Simulation summary

Calculations on a (11-20)-oriented PtNiTe2 surface in R3m (t_film = 7.8 Å) with PBEsol yield an average DOS within approximately ±0.2 eV of the Fermi level of 0.653 states/eV per atom. With PBEsol, we obtain for the (110) surface of PtNi4Al5 in P4/mmm (8.2 Å film) an average DOS within approximately ±0.2 eV of the Fermi level of 0.478 states/eV per atom. Calculations on Li2AgPb in F-43m with PBE yield an average DOS within approximately ±0.2 eV of the Fermi level of 0.264 states/eV per atom and a ⟨vF⟩ of 10.22 10⁵ m/s. With LDA, we obtain for Mn3Ga in P63/mmc an average DOS within approximately ±0.2 eV of the Fermi level of 1.428 states/eV per atom, a spin polarization near EF of 41.59 % and a maximum site-projected spin moment of 0.740 μB. Experiment gives Mn3Ga (I4/mmm) an ordered moment of 2 μB (powder, for Mn, neutron diffraction). Calculations on the (001) surface of NiSi in Pmmn (18.7 Å film) with PBE yield an average DOS within approximately ±0.2 eV of the Fermi level of 0.353 states/eV per atom. With PBEsol, we obtain for a (001)-oriented CrB-type CaSi surface (t_film = 9.7 Å) (remark: doubtful) an average DOS within approximately ±0.2 eV of the Fermi level of 0.255 states/eV per atom. With PBE, we obtain for a (11-20)-oriented PtAuSn2 surface in P-3m1 (t_film = 4.3 Å) an average DOS within approximately ±0.2 eV of the Fermi level of 0.333 states/eV per atom. With LDA, we obtain for the (100) surface of TiMo in Cmmm (11.1 Å film) an average DOS within approximately ±0.2 eV of the Fermi level of 1.251 states/eV per atom. Calculations on a (10-11)-oriented AuAg surface in R-3m (t_film = 7.5 Å) with PBE yield an average DOS within approximately ±0.2 eV of the Fermi level of 0.308 states/eV per atom. With vdW-DF-cx, we obtain for a slab cut parallel to the (100) plane of WO2 (ca. 10 Å thick, outermost oxygen exchanged for sulfur) an average DOS within approximately ±0.2 eV of the Fermi level of 0.370 states/eV per atom. With LDA, we obtain for HfCoNiSi2 in I-4m2 an average DOS within approximately ±0.2 eV of the Fermi level of 0.754 states/eV per atom and a maximum site-projected spin moment of 0.000 μB. Calculations on the (101) surface of CuO in P42/mmc (5.1 Å film) with PW91 yield an average DOS within approximately ±0.2 eV of the Fermi level of 0.708 states/eV per atom. Calculations on a (110)-oriented YCu surface in Pm-3m (t_film = 14.8 Å) with PBE yield an average DOS within approximately ±0.2 eV of the Fermi level of 0.764 states/eV per atom. With PBEsol, we obtain for a (11-20)-oriented ZrTiN2 surface in P-6m2 (t_film = 7.7 Å) an average DOS within approximately ±0.2 eV of the Fermi level of 0.570 states/eV per atom. With AM05, we obtain for a (110)-oriented fcc Pd surface (t_film = 12.5 Å) (remark: doubtful: the result may have an error that comes from the set-up or the analysis) an average DOS within approximately ±0.2 eV of the Fermi level of 2.587 states/eV per atom. Calculations on a (110)-oriented Ru2CoPtAl4 surface in P4/mmm (t_film = 6.3 Å) with r2SCAN yield an average DOS within approximately ±0.2 eV of the Fermi level of 0.555 states/eV per atom. Calculations on the (001) surface of CrSi in P213 (6.8 Å film) with PBEsol (remark: doubtful) yield an average DOS within approximately ±0.2 eV of the Fermi level of 0.901 states/eV per atom. With LDA, we obtain for a two-dimensional crystal of VAsBr in P3m1 (layer count 2) an average DOS within approximately ±0.2 eV of the Fermi level of 0.894 states/eV per atom, a spin polarization near EF of 14.17 % and a maximum site-projected spin moment of 0.684 μB. Calculations on the (001) surface of rock-salt TiN in Fm-3m (4.2 Å film) with PBE yield an average DOS within approximately ±0.2 eV of the Fermi level of 0.569 states/eV per atom. With PBE, we obtain for a (110)-oriented half-Heusler NiMnSb surface (t_film = 10.4 Å) an average DOS within approximately ±0.2 eV of the Fermi level of 0.366 states/eV per atom, a spin polarization near EF of 66.85 % and a maximum site-projected spin moment of 3.835 μB. With PBE, we obtain for a (100)-oriented W2MoSi6 surface in C2/m (t_film = 5.9 Å) an average DOS within approximately ±0.2 eV of the Fermi level of 0.475 states/eV per atom. With PBEsol+SOC, we obtain for the (110) surface of CdO in Fm-3m (8.3 Å film) an average DOS within approximately ±0.2 eV of the Fermi level of 0.222 states/eV per atom. Calculations on In in Im-3m with PBE yield an average DOS within approximately ±0.2 eV of the Fermi level of 0.466 states/eV per atom and a ⟨vF⟩ of 15.11 10⁵ m/s. With PBE, we obtain for the (100) surface of CaMnFeP2 in I-4m2 (3.8 Å film) (remark: doubtful) an average DOS within approximately ±0.2 eV of the Fermi level of 1.259 states/eV per atom. Calculations on a (110)-oriented Ni2GaAl surface in Fm-3m (t_film = 8.1 Å) with PBEsol yield an average DOS within approximately ±0.2 eV of the Fermi level of 0.491 states/eV per atom. Calculations on a (10-10)-oriented Mo3CrN4 surface in P-3m1 (t_film = 4.9 Å) with LDA (remark: doubtful) yield an average DOS within approximately ±0.2 eV of the Fermi level of 0.567 states/eV per atom. Calculations on the (001) surface plane of VO2(R) (t_film = 7.1 Å) with RPBE yield an average DOS within approximately ±0.2 eV of the Fermi level of 0.441 states/eV per atom, a spin polarization near EF of 97.72 % and a maximum site-projected spin moment of 1.014 μB. Calculations on a slab cut parallel to the (100) plane of WGeSi (ca. 8 Å thick, outermost germanium exchanged for palladium) with PBEsol yield an average DOS within approximately ±0.2 eV of the Fermi level of 0.702 states/eV per atom. Calculations on FeB-type HfSi in Pnma with MS2 yield an average DOS within approximately ±0.2 eV of the Fermi level of 0.210 states/eV per atom. Calculations on a slab cut parallel to the (100) plane of PdNiGe2 (slab thickness of about 9 Å, indexed in the ordered cell, Ni atoms nearest the surface replaced with Pt) with r2SCAN yield an average DOS within approximately ±0.2 eV of the Fermi level of 0.408 states/eV per atom. With PBE, we obtain for a slab cut parallel to the (100) plane of In6Al (ca. 12 Å thick, outermost indium exchanged for cadmium) (remark: doubtful) an average DOS within approximately ±0.2 eV of the Fermi level of 0.423 states/eV per atom. Calculations on Mo2Co2NiSi4 in P3m1 with PBEsol yield an average DOS within approximately ±0.2 eV of the Fermi level of 0.488 states/eV per atom, an arithmetic mean of the Voigt and Reuss shear moduli of 56.94 GPa, an isotropic Young's modulus in the Voigt–Reuss–Hill (VRH) scheme of 156.2 GPa, a C11 of 268.9 GPa, a C12 of 179.3 GPa and a C13 of 149.7 GPa.